Calculated properties

Crystal	Symmetry	observed	Functional	Remark	Average volume per atom [Å³/atom]
zincblende InSb	-	volume 33.85 Å³/atom (diffraction)	r2SCAN	-	35.3
hexagonal ZrRuP	-	-	MACE-MPA-0 (machine-learned potential)	-	15.4
monoclinic NiPtO4	P2/m, no. 10	-	rev-vdW-DF2	-	10.9
TiVO4	P21	-	PBEsol	-	11.0
delta-ZnCl2	-	ZnCl2 (P21/c): volume 25.33 Å³/atom (diffraction)	PET-OMat-S+D3(BJ) (machine-learned potential)	-	24.7
rocksalt SnS	Fm-3m, no. 225	volume 24.39 Å³/atom (diffraction)	r2SCAN	-	24.4
AuGaGeTeSe3	P1	-	PBE	-	27.5
tetragonal AgRh	P4/mmm, no. 123	-	LAK	doubtful	17.3
tetragonal Co2NiRuSi8	P4/mmm, no. 123	-	PET-OMat-S (machine-learned potential)	-	13.6
trigonal Ta3VZr4C4N4	P3m1, no. 156	-	SevenNet-l3i5 (machine-learned potential)	-	12.0
α-Ga2O3	R-3c, no. 167	Ga2O3 (C2/m): volume 10.44 Å³/atom (273 K, diffraction)	PBEsol	-	9.7
tetragonal Bi2O2Se	I4/mmm, no. 139	volume 18.49 Å³/atom (diffraction)	PBEsol	-	18.3
AuInSn	R-3m	-	PET-OMAD-S (machine-learned potential)	-	24.0
MgCd2S3	Imm2	-	r2SCAN	-	24.4
C14 Laves phase BaMg2	-	volume 34.16 Å³/atom (diffraction)	SevenNet-0 (machine-learned potential)	-	33.6
NaH	Fm-3m	volume 14.53 Å³/atom (diffraction)	PBE	-	14.0
rhombohedral InAlO3	R3c, no. 161	-	PBE	-	10.5
monoclinic Y2GaAlN4	Cm, no. 8	-	PBEsol	-	14.4
orthorhombic Ag2SO4	-	volume 13.40 Å³/atom (diffraction)	PBEsol	-	13.5
trigonal Ge2Sc2Se5	P-3m1, no. 164	-	LDA	-	22.0
rhombohedral MgCdZn2S4	R3m, no. 160	-	PET-OMAD-S (machine-learned potential)	-	21.4
orthorhombic In4AlB3Sb4As4	Imm2, no. 44	-	PBE	-	25.1
orthorhombic Sc3CoC4	Immm, no. 71	volume 11.11 Å³/atom (293 K, diffraction)	PET-OMat-S (machine-learned potential)	-	11.1
monoclinic Na6ZnGe2	C2/m, no. 12	-	PBEsol	-	24.6
Cu2IBr	P-4m2	-	PET-MAD-S 1.6 (machine-learned potential)	-	24.9
HfSiO4	Cmmm	HfSiO4 (I41/amd): volume 10.73 Å³/atom (diffraction)	MACE-MPA-0+D3(BJ) (machine-learned potential)	-	10.0
tetragonal CdPb3S2Se2	I4/mmm, no. 139	-	PBEsol	-	25.6
Al3Ga5Te2Se3S3	P3m1	-	PBE+D3(BJ)	-	24.6
cubic CsRbPtI6	F-43m, no. 216	-	PBE	-	44.7
monoclinic In3AlGa2N6	Cm, no. 8	-	PET-OMAD-S (machine-learned potential)	-	13.3
2H-Ag	-	volume 17.81 Å³/atom (diffraction)	EAM (force field)	-	17.1
zinc-blende GeC	F-43m	-	PBEsol	-	11.9